First-principles data

1. KAu3S2 (potassium gold sulfide) (space group P-3m1, No. 164): HSE06 calculated band gap 2.0 eV
2. CsVF6 (space group R-3): HSE06 calculated band gap 5.2 eV
3. delafossite AgO2Sc (space group R-3m, No. 166): r2SCAN+rVV10 calculated band gap 2.5 eV; vs experimental value: optical gap = 3.8 eV (powder, diffuse reflectance)
4. B2 ScPt (space group Pm-3m): PBEsol calculated band gap 0.0 eV; vs experimental value: band gap = 0 eV (CsCl type, a metal, no gap)
5. Cs2O2 (cesium oxide) (space group Immm, No. 71): HSE06 calculated band gap 3.0 eV
6. LiI3·2H2O (space group P1): HSE06 calculated band gap 2.5 eV
7. ScAcO3 (scandium actinium oxide) (space group Imma, No. 74): r2SCAN calculated band gap 4.6 eV
8. Li-Ir-Sn compound Li3Ir2Sn3 (space group R3m, No. 160): r2SCAN calculated band gap 0.0 eV
9. BaCuScS3 (barium copper scandium sulfide) (space group Cmcm, No. 63): HSE06 calculated band gap 1.8 eV; vs experimental value: optical gap = 2.06 eV (at an unstated temperature, by diffuse reflectance, on a powder)
10. Ta2O5 (space group I41/amd): HSE06 calculated band gap 3.8 eV; vs experimental value: Ta2O5 (phase not stated): band gap = 3.9 eV
11. NaAlSn2P4 (sodium aluminum tin phosphide) (space group I-4, No. 82): HSE06 calculated band gap 1.5 eV
12. half-Heusler PtSbSc: HSE06+D3 calculated band gap 1.0 eV
13. Ba-Sr-Pd compound BaSrPd (space group P2_13, No. 198): r2SCAN+rVV10 calculated band gap 0.0 eV
14. Li-Tl-Pb compound Li2TlPb (space group Fm-3m, No. 225): r2SCAN calculated band gap 0.0 eV
15. FHOZn (space group R3m, No. 160): HSE06 calculated band gap 5.2 eV; vs experimental value: FHOZn (Pna21): optical gap = 3.6 eV (298 K, direct transition assumed, UV-Vis Tauc plot)
16. matlockite (ClFPb): DD-r2SCANH with spin-orbit coupling calculated band gap 5.0 eV; vs experimental value: band gap = 5.2 eV (single crystal, reflection spectroscopy)
17. B2CsO6Ta (space group R-3m, No. 166): r2SCAN calculated band gap 3.1 eV
18. BaW2P2 (barium tungsten phosphide) (space group I4/mmm, No. 139): r2SCAN calculated band gap 0.0 eV
19. 1T-NbS2: optB86b-vdW calculated band gap 0.0 eV; vs experimental value: NbS2 (phase not stated): band gap = 0 eV (a metal, no gap)
20. GeK2Se4Ti (space group Fddd, No. 70): HSE06 calculated band gap 2.5 eV
21. ThBeB5 (thorium beryllium boride) (space group P4mm, No. 99): r2SCAN calculated band gap 0.0 eV
22. CLiN (space group Pmmn, No. 59): HSE06 calculated band gap 5.7 eV
23. ordered K0.5Na0.5H (space group Fd-3m, No. 227): r2SCAN+rVV10 calculated band gap 3.6 eV
24. MgWO4 (space group C2/m): HSE06 calculated band gap 5.2 eV; vs experimental value: MgWO4 (P2/c): optical gap = 4.17 eV (at an unstated temperature, by ultraviolet–visible spectroscopy, on a sample made by solid-state reaction)
25. NaTl2CuI4 (sodium thallium copper iodide) (space group I-42m, No. 121), spin-restricted: r2SCAN+rVV10 calculated band gap 1.4 eV
26. BrClO2Sb2 (space group P-1, No. 2): r2SCAN calculated band gap 2.9 eV
27. Li2HF (space group Pmc21): DD-r2SCANH calculated band gap 8.1 eV
28. cubic PbHfO3 (space group Pm-3m): HSE06 calculated band gap 3.5 eV; vs experimental value: PbHfO3 (perovskite, Pbam): band gap = 3.4 eV (optical measurement)
29. half-Heusler MnPtSb: PBE calculated band gap 0.0 eV
30. Pb(HCO2)(OH) (space group P-1, No. 2): HSE06 calculated band gap 4.7 eV
31. Ag2InGaSe4 (space group I-4): HSE06 calculated band gap 1.2 eV; vs experimental value: AgGa0.5In0.5Se2 (alloy, I-42d): band gap = 1.4 eV (optical transmission edge)
32. Na2AgBi (space group Cmcm): r2SCAN+rVV10 calculated band gap 0.7 eV